Simulation summary

SCAN gives TiIrCuIn (F$\bar{4}$3m) (remark: doubtful: it includes the strain energy of another functional's geometry) a ΔE$_f$ of -0.46 eV atom⁻¹.

SevenNet-l3i5 (machine-learned potential) gives Ti5Fe (C2/m) a volume of 15.8 Å^3/atom.

LDA gives Mn6CN2 (P-31m) (at 10 GPa) (remark: doubtful: it relaxed to a cell whose proportions differ from the given one's by over 8%) a magnetization M of 0.00 Bohr magnetons per atom.

LDA predicts that CSe$_2$ (carbon diselenide) (Cmce) has a calculated E$_g$^dir of 2.093 eV.

r²SCAN predicts that wurtz-stannite MgCu$_2$SiSe$_4$ ((010) biaxial strain, ε$_∥$ = +4.5%, ε$_⊥$ = 0) (remark: doubtful) has a hole effective mass (harmonic mean over directions) of 0.501 m_0.

revPBE0 predicts that Gd$_2$CN$_2$O$_2$ (P$\bar{3}$m1) has a calculated VBM–CBM gap of 5.90 eV.

MACE-MPA-0 (machine-learned potential) predicts that Y2CoIr2Au (C2/m) has a lowest optical-branch frequency at the BZ center (negative for an imaginary mode) of 54.78 cm⁻¹.

LDA gives Cu$_2$GeS$_3$ (copper germanium sulfide) (Imm2) a density of states N(E) averaged over approximately E$_F$ ± 0.2 eV of 0.089 states/eV per atom.

HSE predicts that Rb$_2$TeO$_2$F$_4$ (I4/m) (ε_[100] = -2.25%, uniaxial) (remark: doubtful: two programs disagree under PBEsol) has a unit-cell edge length c of 10.06 Å, a shortest Te–X distance (X in the first shell) of 1.801 Å and a longest Te–neighbour distance in the first coordination sphere of 1.934 Å.

mBEEF predicts that pyrite-type lead(IV) oxide (biaxially strained by +0.5% in the (001) plane) has an E$_{strain}$ of 0.276 meV per atom and an average in-plane stress (tensile positive) of 0.905 GPa.

PET-OMAD-S (machine-learned potential) predicts that BaZn$_2$Bi$_2$ (P$\bar{3}$m1) (remark: without LO-TO splitting) has an ω$_{max}$(Γ) of 140 cm⁻¹.

GGA-PBEsol gives MnV$_2$S$_2$Se$_2$ (C2/m) (spin-parallel state) a volume of 15.1 Å^3/atom.

r²SCAN predicts that Ba$_2$SrAl$_2$SnO$_9$ (P$\bar{3}$m1) ((0001) biaxial strain, ε$_∥$ = +2.25%, ε$_⊥$ = 0) has a density of states N(E) averaged over approximately E$_F$ ± 0.4 eV of 0.703 states/eV per atom, an E$_{strain}$ of 13.31 meV per atom and an average in-plane stress (tensile positive) of 7.752 GPa.

HSE gives Al$_5$NPAs$_3$ (R3m) (at 3 GPa) a unit-cell parameter a of 3.770 Å, a unit-cell edge length c of 46.46 Å, a volumetric mass density of 3.525 g cm⁻³, an avg. NN distance r$_{NN}$ of 2.243 Å, a shortest As–X distance (X in the first shell) of 2.364 Å and a longest As–neighbour distance in the first coordination sphere of 2.416 Å.

r²SCAN predicts that Cu$_2$ZrTe$_3$ (Imm2) has an electron effective mass m* of 0.90 m_0.

PET-OMat-S (machine-learned potential) gives CaTiF6 (Fm-3m) a volume of 18.0 Å^3/atom. When CaTiF6 (R-3m) is measured, the volume is 16.99 Å³/atom (diffraction).

PET-MAD-S 1.6 (machine-learned potential) gives MgCdZnHgTe$_4$ (Pmm2) (+2% [010] uniaxial strain, lateral dimensions fixed) an E$_{strain}$ of 2.558 meV per atom and a uniaxial normal stress (compression negative) of 1.217 GPa.

MACE-MPA-0+D3(BJ) (machine-learned potential) predicts that Mg2Hg2STe3 (P3m1) has a lowest optical-branch frequency at the BZ center (negative for an imaginary mode) of 21.43 cm⁻¹.

rev-vdW-DF2 predicts that ZrSn$_2$S$_2$Se$_4$ (Cm) (at 2 GPa) has a calculated VBM–CBM gap of 0.00 eV.

r²SCAN gives ZnMn$_2$CrO$_6$ (R3) a unit-cell parameter a of 4.989 Å, a unit-cell edge length c of 13.56 Å, a volumetric mass density of 5.511 g cm⁻³, an avg. NN distance r$_{NN}$ of 1.937 Å, a shortest Mn–X distance (X in the first shell) of 1.921 Å and a longest Mn–neighbour distance in the first coordination sphere of 2.028 Å.

GGA-PBEsol gives ordered CdSe$_{0.75}$Te$_{0.25}$ (Cm) (biaxially strained by -1.2% in the (100) plane) (remark: doubtful: the gap is so narrow that the bands may be inverted) an electron effective mass m* of 0.05 m_0.

r²SCAN predicts that chalcopyrite copper indium telluride (ε_[001] = -1.5%, uniaxial) has an E$_{strain}$ of 0.818 meV per atom and a uniaxial normal stress (compression negative) of -0.557 GPa.

rev-vdW-DF2 gives SiH$_3$F$_2$NOS (P$\bar{1}$) (at 0.5 GPa) an electron effective mass m* of 0.85 m_0.

GGA-PBEsol predicts that BaCeGe$_2$ (Cmcm) has a ΔE$_f$ of -0.65 eV atom⁻¹.